DFT results

HSE06 predicts that zirconium(IV) oxide (space group Pbcn) has a calculated band gap of 5.96 eV. Experimentally, ZrO2 (phase not stated) has a band gap of 5.8 eV (indirect). an optimally tuned hybrid with spin-orbit coupling gives Hf3S8Si (space group C2/m) a calculated band gap of 2.47 eV. HSE06 gives S3ScY (space group Pnma) a calculated band gap of 2.73 eV. HSE06 gives ordered Cs0.5Rb0.5CO2 (space group P21/c) a calculated band gap of 5.95 eV. DD-RSH-CAM with spin-orbit coupling gives CuBe2AlS4 (space group Pmn21) a calculated band gap of 4.71 eV. DD-RSH-CAM with spin-orbit coupling gives Al2GaN3 (space group P61) a calculated band gap of 5.44 eV. In experiments on Al2GaN3 (alloy, P63mc), the band gap is 4.87 eV (film, optical transmittance and reflectance). r2SCAN+rVV10 gives Bi2SeS2 (space group Pnma) a calculated band gap of 1.44 eV. HSE06 predicts that Cm3TaO7 (space group Ama2) has a calculated band gap of 4.43 eV. HSE06 gives mercuric tellurite (space group P-1) a calculated band gap of 3.56 eV. HSE06 predicts that Hg3S8W4 (space group R3m) has a calculated band gap of 1.57 eV. HSE06 gives AsCaPd (space group Pnma) a calculated band gap of 0.00 eV. HSE06 with spin-orbit coupling gives Be2Si2SbAs3 (space group C2) a calculated band gap of 1.29 eV. HSE06 predicts that garnet-type La3Li3O12Te2 has a calculated band gap of 5.11 eV. r²SCAN predicts that B3Mn (space group C2/m) has a calculated band gap of 0.00 eV. HSE06 predicts that ordered LiGa0.5Al0.5S2 (space group I-4) has a calculated band gap of 4.59 eV. HSE06 predicts that cubic tricopper nitride has a calculated band gap of 0.97 eV. In the lab, it shows an optical gap of 1.92 eV (anti-ReO3, UV-vis absorption). r²SCAN gives CuSbSe (space group Pmn21) a calculated band gap of 0.00 eV. HSE06 gives LiBa2OsO6 (space group Fm-3m) a calculated band gap of 1.06 eV. HSE06 gives As6Ca10O26 (space group P-3) a calculated band gap of 4.50 eV. HSE06 gives AgBaNaO4Si (space group I-4) a calculated band gap of 3.38 eV. r2SCAN+U gives manganese tungsten oxide (space group Cmcm) a calculated band gap of 3.73 eV. r2SCAN+rVV10 predicts that AcO (space group R3m) has a calculated band gap of 0.00 eV. r²SCAN gives Ir2O6Sr (space group P-31m) a calculated band gap of 0.32 eV. r2SCANh gives NO27STa7Zn8 (space group Pm) a calculated band gap of 4.29 eV.